crystal & space group & system & theory & remark & result & expt. \\
\hline
NbSnS3Se & Cm & - & r²SCAN+SOC & - & DOS near E_F (about ±0.4 eV) 0.244 states/eV per atom & - \\
W2MoSi6 & C2/m & (001) surface, 17.9 Å film & WC & - & computed electronic band gap 0.00 eV & - \\
CaAgZn & C2/m & (001) surface, 21.1 Å film & PBEsol & - & electron work function 2.97 eV & - \\
Rh3Hf3Si2Ge & P3 & Ga substituting for Si (next to 3 Hf and 6 Rh), 1 in 6 & PBEsol & - & DOS near E_F (about ±0.4 eV) 0.560 states/eV per atom & - \\
chalcopyrite InAgSe2 & I-42d & - & LDA & - & isotropic shear modulus μ (Hill approximation) 15.63 GPa; VRH-averaged elastic modulus E 43.13 GPa; C11 72.47 GPa; C12 54.07 GPa; C13 53.51 GPa; C33 70.78 GPa & - \\
orthorhombic MgGeN2 & Pna21 & (1 0 0) face, 13.7 Å film & HSE06@PBE & - & computed direct gap E_g,dir 2.809 eV & MgGeN2 (Pna21): band gap = 4.28 eV (film, optical transmittance) \\
tetragonal gamma-AlLiO2 & - & (0 0 1) face, 6.3 Å film & PBE & doubtful: it includes the strain energy of another functional's geometry & E_surf 1.62 J m-2 & - \\
face-centered cubic Ti & - & (1 1 0) face, 5.7 Å film & WC & - & E_surf 2.25 J m-2 & Ti (P63/mmc): mean surface energy = 1.7 J/m² \\
AlGaAsP & Cm & (0 1 0) face, 5.9 Å film & PBEsol & - & E_vac − E_CBM 5.08 eV & - \\
2H-AlN & - & (11-20) face, 7.8 Å film & PBEsol & - & E_vac − E_CBM 2.98 eV & AlN (wurtzite, P63mc): electron affinity = 1.9 eV (298 K) \\
SiAl7 & P4/mmm & neutral Al vacancy (site 1 of 3), 32-atom cell, Si-rich & r2SCAN & doubtful & E_f 1.04 eV & - \\
Al5P3As2 & R3m & Sn substituting for As (site 1 of 2), 1 in 6 & r2SCAN & - & substitutional energy 2.89 eV & - \\